Crystal & Symmetry & System & Functional & Remark & Result & lab value \\
\hline
ZrCu$_{2}$S$_{3}$ & C2/m, No. 12 & (001) face, 12.8 Å thin film & r2SCAN+D3(BJ)-ATM & - & calculated band gap 0.60 eV & - \\
Zr2TiMoC4 & R3m & - & OFR2 & - & mean density of states in a window of roughly ±0.4 eV centred on E$_{F}$ 0.284 states/eV per atom & - \\
CdSb$_{2}$O$_{6}$ & P$\bar{3}$1m, No. 162 & - & PBEsol & - & unit-cell edge length a 5.280 Å; unit-cell parameter c 4.813 Å & a = 5.24, c = 4.803 Å (powder XRD) \\
delafossite CuInO2 & R-3m & Rh substituting for In, 1 in 7 & PBEsol & - & substitutional energy 1.98 eV & - \\
NiIr$_{8}$ & I4/mmm, No. 139 & (110) face, 11.4 Å thin film & PBEsol & - & work function 5.67 eV & - \\
TaAuAg & P4/nmm & (110) surface, 4.0 Å film & PBEsol & - & work function 4.47 eV & - \\
ZrTiB & Cm & - & PBEsol & - & v$_{L}$ (polycrystal) 6.526 km s⁻¹; polycrystalline shear wave velocity 3.682 km s⁻¹; Debye temperature derived from elastic moduli 498.7 K & - \\
W$_{3}$Ti & Fm$\bar{3}$m, No. 225 & (110) face, 11.1 Å thin film & PET-OMAD-S (machine-learned potential) & - & specific surface energy 3.05 J m⁻² & - \\
calcium nitride chloride & P6$_{3}$/mmc, No. 194 & neutral Cl vacancy (VCl), 32 atoms/cell & DD-RSH-CAM & - & calculated HOMO-LUMO gap 1.496 eV; net μ$_{spin}$ per cell 1 μ_B; maximum local spin moment 0.014 μ_B & - \\
Al3AsSb2 & I-4m2 & (100) surface, 10.6 Å film & HISS & - & calculated band gap 1.28 eV & - \\
Pd4Te & P-421c & - & r2SCAN & - & ΔH$_{f}$ -0.20 eV per atom & - \\
ZnCd$_{4}$STe$_{4}$ & Imm2, No. 44 & (100) face, 4.4 Å thin film & PBEsol & - & electron affinity (EA) 3.69 eV & - \\
La$_{3}$Te$_{4}$ & I$\bar{4}$3d, No. 220 & Se replacing Te (SeTe), sublattice concentration 1/16 & r2SCAN+SOC & - & mean density of states in a window of roughly ±0.4 eV centred on E$_{F}$ 0.781 states/eV per atom & - \\
PtNi$_{2}$IrSc$_{2}$ & C2/m, No. 12 & - & PET-OMat-S (machine-learned potential) & - & Debye temperature derived from elastic moduli 346.6 K & - \\
Ru$_{2}$CaC$_{2}$ & I4/mmm, No. 139 & (100) face, 3.8 Å thin film & r2SCAN & - & work function 4.24 eV & - \\
Zr4Ru7Ge6 & Im-3m & - & r2SCAN & - & mean density of states in a window of roughly ±0.4 eV centred on E$_{F}$ 0.503 states/eV per atom & - \\
GaCr$_{4}$W & F$\bar{4}$3m, No. 216 & Pb replacing Ga (PbGa), sublattice concentration 1/4 & r2SCAN-L & - & mean density of states in a window of roughly ±0.4 eV centred on E$_{F}$ 0.795 states/eV per atom & - \\
NbTi$_{2}$Ge$_{2}$ & P4/mbm, No. 127 & neutral antisite Nb on the Ti sublattice (NbTi), 40 atoms/cell & HSE06 & - & mean density of states in a window of roughly ±0.4 eV centred on E$_{F}$ 0.368 states/eV per atom & - \\
Zn$_{3}$BeO$_{4}$ & Pmn2$_{1}$, No. 31 & In replacing Zn (InZn) (site 1 of 2), sublattice concentration 1/12 & HSE06 & doubtful: it includes the strain energy of another functional's geometry & substitutional energy 1.86 eV & - \\
TlAgGeF$_{6}$ & F$\bar{4}$3m, No. 216 & vanadium replacing Ge, sublattice concentration 1/4 & HSE06 & - & calculated HOMO-LUMO gap 3.105 eV; net μ$_{spin}$ per cell 1 μ_B; maximum local spin moment 0.960 μ_B & - \\
AlPt$_{2}$Ba$_{2}$ & R$\bar{3}$m, No. 166 & (11$\bar{2}$0) face, 8.7 Å thin film & r2SCAN+SOC & doubtful: it includes the strain energy of another functional's geometry & specific surface energy 0.64 J m⁻² & - \\
Sr3Pd6Sn3As2P & Fmm2 & - & PET-MAD-S 1.6 (machine-learned potential) & - & ΔH$_{f}$ -0.80 eV per atom & - \\
Pd$_{2}$FeO$_{6}$ & - & Pt replacing Pd (PtPd) in a sheet, sublattice concentration 1/8 & r2SCAN+rVV10 & doubtful: the cells may be in different spin or electronic states, so their differences needn't come from the stated change & work function 7.11 eV & - \\
TiIn$_{2}$O$_{3}$ & Pnma, No. 62 & (100) face, 17.9 Å thin film & PBEsol & - & specific surface energy 0.35 J m⁻² & - \\